Computed values

Calculations on Ni4AgCuSn2 (#6) with PW91 yield a calculated band gap of 0.00 eV.
With HSE06@PBE, we obtain for Na3TaNb2O9 (#164) a calculated band gap of 3.66 eV.
With GW (G₀W₀@PBE), we obtain for vacancy-ordered double perovskite Rb2TiCl6 a calculated band gap of 4.91 eV.
With r2SCAN meta-GGA, we obtain for NbMoN2 (#44) ((001) biaxial strain, ε = -1.5%) a calculated band gap of 0.00 eV.
When WMoS2Se2 (alloy, P63/mmc) is measured, the optical gap is 1.74 eV (nanostructure, UV-Vis absorbance). Calculations on WMoS2Se2 (#156) with optB88-vdW yield a calculated band gap of 0.63 eV.
Calculations on MgCoO2 (#166) (under 6 GPa pressure) with vdW-DF2 yield a calculated band gap of 0.00 eV.
Calculations on La2ScAlO6 (#123) (under 20 GPa pressure) with SCAN yield a calculated band gap of 3.41 eV.
Calculations on ScBiO3 (#161) with HSE03 yield a calculated band gap of 4.06 eV.